Calculated properties

Zn5In2Sn5N12 (space group Pc, No. 7) by r2SCAN+rVV10 → bulk modulus 153 GPa
Mg2PtCu3 (space group R-3m) by r²SCAN → bulk modulus 124 GPa
AlGe2AsO8 (space group Cmmm, No. 65) by r²SCAN → bulk modulus 244 GPa
Sr4Sb6O19 (space group I23, No. 197) by r2SCAN+rVV10 → bulk modulus 91 GPa
NaHfW3Si8N16 (space group P-6m2, No. 187) by r²SCAN → bulk modulus 104 GPa
Hf12N13 (space group R-3, No. 148) by PBEsol → bulk modulus 266 GPa
TiW3 (space group Fm-3m, No. 225) by PBEsol → bulk modulus 266 GPa
PrPtSb (space group P63mc) by r²SCAN → bulk modulus 96 GPa
NbNi5Cu2Te2 (space group I4/mmm) by r²SCAN → bulk modulus 129 GPa
La3CuON2 (space group P4/mmm, No. 123) by r²SCAN → bulk modulus 124 GPa
Gd2Bi4O9 (space group I4/m, No. 87) by r²SCAN → bulk modulus 53 GPa
As4S4 (space group C2/c, No. 15) by r2SCAN+D4 → bulk modulus 12 GPa; vs lab value: bulk modulus 10.9 GPa (single crystal, high-pressure single-crystal X-ray diffraction)
CdSnAs4 (space group Pnma, No. 62) by r2SCAN+rVV10 → bulk modulus 31 GPa
Ac6Zn4O13 (space group Cm, No. 8) by r2SCAN+U → bulk modulus 105 GPa
Li3BiO4 (space group P2/c) by r2SCAN+rVV10 → bulk modulus 88 GPa
EuSc4O6 (space group Cmcm, No. 63) by r²SCAN → bulk modulus 161 GPa
Ca8W7TeO32 (space group P-4, No. 81) by r²SCAN → bulk modulus 85 GPa
LiGaSiO4 (space group Imma, No. 74) by r²SCAN → bulk modulus 170 GPa
LiMg7V15PO32 (space group P1) by r2SCAN+U → bulk modulus 168 GPa
ScRu2Sb (space group Fm-3m) by r2SCAN+rVV10 → bulk modulus 205 GPa
LiSr4CuSe2F6 (space group P-4m2, No. 115) by r²SCAN → bulk modulus 64 GPa
Tm2O2Te (space group I4/mmm, No. 139) by r²SCAN → bulk modulus 93 GPa
TiPt5Si (space group P4/mmm, No. 123) by LDA → bulk modulus 266 GPa
LaP5O14 (space group P21/c, No. 14) by r²SCAN → bulk modulus 52 GPa